First-principles data

Q: What does DFT-HSE06 give for Al2AsSb (space group Pm)?
A: The theoretical largest E_g near the Fermi energy is 1.327 eV and the theoretical energy gap between occupied and unoccupied states is 1.327 eV.

Task: estimate the DD-r²SCANH result for a neutral Mg vacancy in LiMgCl2Br (space group P21/m) (30-atom cell) (remark: doubtful).
Answer: theoretical largest E_g near the Fermi energy 3.779 eV

Q: What does N12-SX give for the neutral point defect V_Te (next to 2 Hf and 1 Zr) in ordered Hf0.5Zr0.5Se1.5Te0.5 (space group Pm, no. 6) (24-atom simulation cell) (remark: doubtful: the moment doesn't fit the electron count, so bands are partly filled on this k-mesh)?
A: The theoretical largest E_g near the Fermi energy is 0.234 eV, the theoretical energy gap between occupied and unoccupied states is 0.000 eV, the total spin magnetic moment of the cell is 1.498 μB and the largest on-site spin moment is 0.217 μB.

Q: What does r²SCAN+D3(BJ)-ATM give for CsNaTlBi (space group R3m, no. 160)?
A: The theoretical largest E_g near the Fermi energy is 0.749 eV and the theoretical energy gap between occupied and unoccupied states is 0.749 eV.

Task: estimate the DFT-HSE06 result for the point defect Pb_Cd (site 4 of 4) in ordered Mg0.2Cd0.8S0.6Se0.4 (space group Cm, no. 8) (1 out of 16).
Answer: theoretical largest E_g near the Fermi energy 1.744 eV and theoretical energy gap between occupied and unoccupied states 1.744 eV

As measured, undoped Sr3V2O8 (R-3m) has an optical gap of 3.75 eV (powder, diffuse reflectance edge).
Q: What does r²SCAN+D3(BJ)-ATM give for the point defect S_O (5-fold site) in palmierite-type strontium orthovanadate (1 out of 32)?
A: The theoretical largest E_g near the Fermi energy is 3.425 eV and the theoretical energy gap between occupied and unoccupied states is 3.425 eV.

Task: estimate the MS0 result for As substituting for Sb (next to 3 K and 8 Rb) in Rb4KNaSb2 (space group P-6m2) (1 in 8).
Answer: theoretical largest E_g near the Fermi energy 0.603 eV and theoretical energy gap between occupied and unoccupied states 0.603 eV

Measurements on undoped AgCd2GaSe4 (phase not stated) find a band gap of 1.7 eV (293 K, approximate value).
Q: What does RS-DDH give for the point defect Ge_Ga in AgCd2GaSe4 (space group I-42m, no. 121) (1 out of 5)?
A: The theoretical largest E_g near the Fermi energy is 0.630 eV and the largest on-site spin moment is 0.077 μB.

Task: estimate the DFT-HSE06 result for the point defect N_O (site 1 of 2) in La3YO6 (space group R-3, no. 148) (1 out of 24).
Answer: theoretical largest E_g near the Fermi energy 2.352 eV, theoretical energy gap between occupied and unoccupied states 2.352 eV, total spin magnetic moment of the cell 1 μB and largest on-site spin moment 0.765 μB

Q: What does HISS give for the point defect Sn_Ga in CsGaH4 (space group Pnma, no. 62) (doped with 12.5% tin)?
A: The theoretical largest E_g near the Fermi energy is 2.785 eV, the theoretical energy gap between occupied and unoccupied states is 1.888 eV, the total spin magnetic moment of the cell is 1 μB and the largest on-site spin moment is 0.169 μB.

Q: What does DFT-HSE06 give for ordered YSc1.5In0.5N3 (space group C2, no. 5)?
A: The theoretical largest E_g near the Fermi energy is 1.768 eV and the theoretical energy gap between occupied and unoccupied states is 1.768 eV.

Task: estimate the r²SCANh result for Mg8Cd8S4AsTe11 (space group C2, no. 5).
Answer: theoretical largest E_g near the Fermi energy 1.263 eV, theoretical energy gap between occupied and unoccupied states 0.833 eV and largest on-site spin moment 0.322 μB

Task: estimate the DFT (LDA) result for Ba2Sr2Ge2AsSe7 (space group P1, no. 1) (middle impurity pair).
Answer: theoretical largest E_g near the Fermi energy 0.614 eV and theoretical energy gap between occupied and unoccupied states 0.614 eV

Task: estimate the DFT-PBEsol result for potassium substituting for rubidium in rubidium platinum selenide Rb2Pt3Se4 (space group Fmmm) (site fraction 1/8).
Answer: theoretical largest E_g near the Fermi energy 0.924 eV and theoretical energy gap between occupied and unoccupied states 0.924 eV

Q: What does DD-r²SCANH give for H6AlO4I (space group C2/c, no. 15)?
A: The theoretical largest E_g near the Fermi energy is 7.294 eV and the theoretical energy gap between occupied and unoccupied states is 7.294 eV.

Q: What does DFT-HSE06 give for Ga3AlAs2Sb2 (space group Cmm2)?
A: The theoretical largest E_g near the Fermi energy is 0.802 eV and the theoretical energy gap between occupied and unoccupied states is 0.802 eV.

Task: estimate the DFT-HSE06 result for FeRh2Se4 (space group P-1, no. 2).
Answer: theoretical largest E_g near the Fermi energy 0.780 eV, theoretical energy gap between occupied and unoccupied states 0.780 eV and largest on-site spin moment 3.542 μB

In experiments on WO3 (P21/c), the band gap is 2.7 eV (n-type).
Task: estimate the DFT (LDA) result for monoclinic WO3 (space group P21/c).
Answer: theoretical largest E_g near the Fermi energy 1.418 eV and theoretical energy gap between occupied and unoccupied states 1.418 eV

Task: estimate the DFT-HSE06 result for As substituting for Se (site 1 of 5) in a sheet of Ga8Te3Se5 (6.67% As).
Answer: theoretical largest E_g near the Fermi energy 1.402 eV, theoretical energy gap between occupied and unoccupied states 0.786 eV, total spin magnetic moment of the cell 1 μB and largest on-site spin moment 0.265 μB

Q: What does DFT-HSE06 give for As substituting for Te (site 1 of 7) in Cd4Hg3Te7 (space group Cm) (1 in 21)?
A: The theoretical largest E_g near the Fermi energy is 0.577 eV and the theoretical energy gap between occupied and unoccupied states is 0.000 eV.

Task: estimate the DFT-HSE06 result for the point defect Si_Sb in FrNa2SbS4 (space group I-42m, no. 121) (1 out of 4).
Answer: theoretical largest E_g near the Fermi energy 2.643 eV, theoretical energy gap between occupied and unoccupied states 0.000 eV, total spin magnetic moment of the cell 1 μB and largest on-site spin moment 0.157 μB

Task: estimate the DFT (LDA) result for the neutral point defect He_i in RbGeVCl6 (space group P312, no. 149) (27-atom simulation cell).
Answer: theoretical largest E_g near the Fermi energy 1.163 eV and theoretical energy gap between occupied and unoccupied states 0.186 eV

Q: What does DD-RSH-CAM give for the point defect Cd_Lu in fergusonite lutetium tantalate (space group C2/c, no. 15) (1 out of 4)?
A: The theoretical largest E_g near the Fermi energy is 4.445 eV, the total spin magnetic moment of the cell is 1 μB and the largest on-site spin moment is 0.456 μB.

Q: What does mBJ give for ordered In0.6Ga0.4P0.4Sb0.6 (space group C2, no. 5)?
A: The theoretical largest E_g near the Fermi energy is 0.884 eV and the theoretical energy gap between occupied and unoccupied states is 0.884 eV.